Computed values

* Co2Si5 [P-3m1, no. 164]: r²SCAN mean atomic volume 13.4 A^3/atom
* PaB2C [Pmma, no. 51]: r²SCAN magnetization M 0.00 μB/atom
* Sr3TeS2(01-12) [P-3m1, no. 164]: r²SCAN+rVV10 surface energy σ 0.48 J/m2
* NaSnP [Pnma, no. 62]: r²SCAN+rVV10 calculated band gap 0.09 eV; vs observed: NaSnP (P63mc): optical gap 0.95 eV (from a Tauc plot for an indirect gap, at an unstated temperature, by diffuse reflectance)
* Sr2Ca3V3O13 [P1, no. 1]: r²SCAN+U mean atomic volume 14.0 A^3/atom
* Pd2B(210) [Pa-3, no. 205], slab: large: BEEF-vdW, on RPBE's structures ΔE_ads of H* (DFT, BEEF-vdW) -0.11 eV, ΔE_ads of S* (DFT, BEEF-vdW) -1.24 eV, difference in adsorption energies ΔE_ads(H) − ΔE_ads(S) at the BEEF-vdW level 1.13 eV
* bismuth pentafluoride [I4/m, no. 87]: r²SCAN+rVV10 ΔE_f -1.98 eV per atom
* Fe3CoB4 [Pmm2, no. 25]: r²SCAN largest atom-resolved magnetic moment 2.02 Bohr magnetons, μ_0M_s 0.47 T, absolute spin polarisation at the Fermi level 22 %, FM stabilisation energy against the most favourable competing order -7 meV per magnetic atom
* Nb2GeB2 [Pmmn, no. 59]: r²SCAN incompressibility 222 GPa
* Ti(SO4)(OH)2 [P21/c]: HSE calculated band gap 4.69 eV
* Mo2Zn3Ge [P4132, no. 213]: r²SCAN mean atomic volume 14.0 A^3/atom
* YGeTe3 [P-31c, no. 163]: r²SCAN mean atomic volume 35.3 A^3/atom